## ilmenite-type O$_{3}$SnTi
HSE06 results
E$_{g}$ (HSE06): 1.96 eV
lab value: band gap = 1.82 eV (powder, diffuse reflectance)